Calculated properties

Crystal & Space group & Case & Method & Remark & Result & observed \\
\hline
Ga3AlPAs3 & R3m & at 4 GPa & hybrid DFT (HSE06) & - & atomic volume 21.3 A^3/atom & - \\
BaSrAuGe (barium strontium gold germanide) & R3m & - & PET-MAD-S 1.6 (machine-learned potential) & - & lowest optical-branch frequency at the BZ center (negative for an imaginary mode) 60.78 cm^-1 & - \\
CsCl-type CoFe & - & +2.4% biaxial strain in the (110) plane & rev-vdW-DF2 & - & atomic volume 11.5 A^3/atom & unstrained CoFe (Pm-3m): volume 11.66 Å³/atom (diffraction) \\
B1 PbSe & - & +1% biaxial strain in the (110) plane & hybrid DFT (HSE06) & - & calculated energy band gap 0.67 eV & unstrained PbSe (halite, Fm-3m): band gap 0.27 eV \\
In4NAs2Sb & I-4 & - & hybrid DFT (HSE06) & - & formation energy -0.10 eV atom⁻¹ & - \\
Sr4PbTe5 (strontium lead telluride) & I4/mmm & - & PET-OMat-S (machine-learned potential) & - & atomic volume 37.6 A^3/atom & - \\
In2BiS (indium bismuth sulfide) & R-3m & - & PET-OMat-S (machine-learned potential) & - & formation energy -0.14 eV atom⁻¹ & - \\
LaH2Br & R-3m & - & DFT (LDA) & without LO-TO splitting & maximum zone-center phonon frequency (no LO-TO splitting) 1137 cm^-1 & - \\
anti-CdI2-type Ta2C & - & -0.8% biaxial strain in the (11-20) plane & MACE-MPA-0 (machine-learned potential) & - & energy relative to the unstrained structure 3.227 meV per atom; ⟨σ∥⟩ (tension positive) -4.752 GPa & - \\
ZrN & P63/mmc & - & DFT (r2SCAN) & - & formation energy -1.95 eV atom⁻¹ & ZrN (Fm-3m): formation enthalpy -87 kcal/mol, or -1.89 eV/atom (298 K) \\
MgSnAsP & I212121 & - & AK13 & - & calculated energy band gap 1.99 eV & - \\
LiNCO & Cmcm & - & DFT-PBEsol & - & average ε∞ 2.844; long-wavelength index of refraction (isotropic average) 1.686; lowest optical-branch frequency at the BZ center (negative for an imaginary mode) 62.24 cm^-1 & - \\
φ-AgIn2 & I4/mcm & -3% biaxial strain in the (001) plane & hybrid DFT (HSE06) & without LO-TO splitting & maximum zone-center phonon frequency (no LO-TO splitting) 161 cm^-1 & - \\
Sr3GaO (strontium gallium oxide) & Pm-3m & - & DFT-PBEsol & - & mean density of states in a window of roughly ±0.2 eV centred on EF 1.010 states/eV per atom; polarization-averaged intraband plasma energy 2.784 eV; directionally averaged resistivity–mean free path product 20.86 10⁻¹⁶ Ω m² & - \\
intermetallic Ti3WPd2 & Cmmm & - & r2SCAN+SOC & - & atomic volume 15.6 A^3/atom & - \\
Ba2CaSrTaNbO9 & P3m1 & - & HISS & doubtful: it includes the strain energy of another functional's geometry & energy of mixing ΔE_mix (reference states: Ba3SrTaNbO9 and Ca3SrTaNbO9, both in space group P3m1) 14.9 meV per atom & - \\
BaRuAs (barium ruthenium arsenide) & P4/nmm & - & HSEsol & - & mean density of states in a window of roughly ±0.2 eV centred on EF 0.477 states/eV per atom; polycrystalline shear modulus in the Voigt-Reuss-Hill approximation 21.32 GPa; modulus of elasticity (Hill average) 53.16 GPa; elastic stiffness constant C11 128.6 GPa; elastic stiffness constant C12 27.50 GPa; elastic stiffness constant C13 11.76 GPa & - \\
intermetallic Fe2Co3Sn & P-3m1 & on the lattice of Fe2Co3Ge & vdW-DF-cx & - & magnetic moment 1.58 Bohr magnetons per atom & - \\
MgTi2B6 (magnesium titanium boride) & P6/mmm & - & PET-MAD-S 1.6 (machine-learned potential) & - & elastic stiffness constant C44 183.0 GPa; polycrystalline Poisson's ratio ν (Hill average) 0.082; longitudinal acoustic velocity (polycrystalline average) 10.42 km/s; polycrystalline shear wave velocity 7.034 km/s; elastic Debye temperature θD 1112 K & - \\
Na4ZnAsP & R3m & - & hybrid DFT (HSE06) & - & volumetric mass density 2.385 g/cc; mean nearest-neighbour (NN) spacing 2.648 Å; cell parameter a 5.047 Å; unit-cell edge length c 24.93 Å; mean nearest-neighbour distance of As 2.300 Å; mean nearest-neighbour distance of P 2.210 Å & - \\
VHf2MoC4 (vanadium hafnium molybdenum carbide) & Pmmm & - & mBEEF & doubtful: it includes the strain energy of another functional's geometry & formation energy -0.50 eV atom⁻¹ & - \\
gamma-TeO2 & P212121 & - & hybrid DFT (HSE06) & - & calculated energy band gap 4.25 eV & TeO2 (P41212): optical gap 3.5 eV \\
LiThNS & R-3m & - & DFT (r2SCAN) & - & hole effective mass mh* harmonically averaged over directions 1.017 m0 & - \\
intermetallic TiPt4Al & Cmmm & - & DFT-PBEsol & - & bulk modulus B 228 GPa & - \\
PtZn2 & P-3m1 & - & PET-OMat-S (machine-learned potential) & - & formation energy -0.26 eV atom⁻¹ & - \\
HfSn4S6Se4 & P3m1 & -1.5% biaxial strain in the (0001) plane & DFT (LDA) & doubtful: the gap is so narrow that the bands may be crossed or inverted & calculated Eg (direct) 0.928 eV & - \\
Ta2Nb4C3 & P3m1 & - & DFT (r2SCAN) & - & atomic volume 14.0 A^3/atom & - \\
intermetallic ZnRhIn2 & P4/mmm & - & DFT-PBEsol & - & c-axis resistivity–mean free path product 16.38 10⁻¹⁶ Ω m² & - \\
Ga3AlAsSb3 & Pmm2 & +2.4% biaxial strain in the (100) plane & SCAN0 & doubtful & calculated energy band gap 1.10 eV & - \\
La2BiSb2 (lanthanum bismuth antimonide) & Immm & - & hybrid DFT (HSE06) & - & calculated energy band gap 0.00 eV & - \\
Si7C & I-42m & at 5 GPa & PET-OMat-S (machine-learned potential) & - & lattice thermal conductivity (κxx + κyy + κzz)/3 at 300 K 85.50 W/(m K); lattice thermal conductivity perpendicular to the c axis at 300 K 91.00 W/(m K); lattice thermal conductivity parallel to c (300 K) 74.50 W/(m K); mean phonon thermal conductivity κph at 300 K, excluding phonon-isotope scattering 89.68 W/(m K) & - \\
B3N2P & I-4m2 & - & GFN1-xTB (tight binding) & without LO-TO splitting & maximum zone-center phonon frequency (no LO-TO splitting) 989 cm^-1 & - \\